Simulation summary

* BeCdS₂ in Pna2₁, no. 33: r2SCAN+rVV10 calculated density 4.08 g/cc, decomposition energy (negative if stable) 25 meV atom⁻¹, cohesive energy 3.83 eV atom⁻¹
* Os₃As₂S₄ in P2₁/c, no. 14: r2SCAN enthalpy of formation -0.38 eV atom⁻¹
* In₃Zr in I4/mmm, no. 139: r2SCAN calculated density 8.08 g/cc, decomposition energy (negative if stable) -7 meV atom⁻¹, cohesive energy 3.56 eV atom⁻¹, DOS(E_F) 0.32 per eV per atom
* Cd₅Hg₅Te₂S₈ in Pmc2₁, no. 26: HSE06 computed energy gap 0.78 eV
* CrMn₂CuO₆ in C2/m, no. 12: r2SCAN+U bulk elastic modulus 91 GPa
* 4H-gallium arsenide in P6₃mc, no. 186: DD-r2SCANH with spin-orbit coupling bandgap difference (lowest direct − fundamental, DD-r2SCANH) 0.00 eV
* TiGa₄Sc₂CdO₁₂ in P1̄, no. 2: r2SCAN (remark: without LO-TO splitting) highest Γ-point phonon frequency 786 cm⁻¹
* sodium plumbite in Cmcm, no. 63: HSEsol net magnetization 0.00 μB/atom
* CuNdO₃ (111) in Pbcm, no. 57, on: anion: r2SCAN H adsorption energy at an anion site -1.90 eV
* CoFe₃Sc₂ (123̄2) in R3̄m, no. 166: r2SCAN surface energy 2.28 J/m^2
* SnFe₈Se₁₈ in C2/c, no. 15: a learned potential, on slabs that it relaxed and DFT didn't average surface energy of the equilibrium crystal shape from slabs relaxed with a machine-learned potential rather than DFT 0.69 J/m^2, area fraction of the dominant facet family in the Wulff shape (MLIP-relaxed slabs, no DFT relaxation) 49 %, equilibrium crystal shape (ECS) flatness (slabs relaxed by ML potential, not DFT) 1.98, elongation of the Wulff construction from slabs optimized with a machine learning interatomic potential but not with DFT 1.02, sphericity Ψ of the Wulff construction from slabs optimized with a machine-learned interatomic potential and not with DFT 0.83
* AlNiO₂ (111) in C2/m, no. 12: r2SCAN ionization potential (IP) 4.44 eV
* tetragonal PbTiO3 in P4mm: the study of doping limits (r2SCAN, against HSE06's band edges) p-type doping limit above the VBM 0.27 eV, E_C − E_F at the n-type doping limit 0.57 eV
* RuNiSr₂O₆ in P4/mbm, no. 127: r2SCAN average volume per atom 11.6 Å^3/atom
* Si in P42/ncm: r2SCAN average volume per atom 20.8 Å^3/atom [measured: Si (Fd-3m): volume 20.02 Å³/atom (298 K, diffraction)]
* Co₃Mn₅B₃₂ in P2/m, no. 10: r2SCAN (remark: the magnetic order is undecided) net magnetization 0.11 μB/atom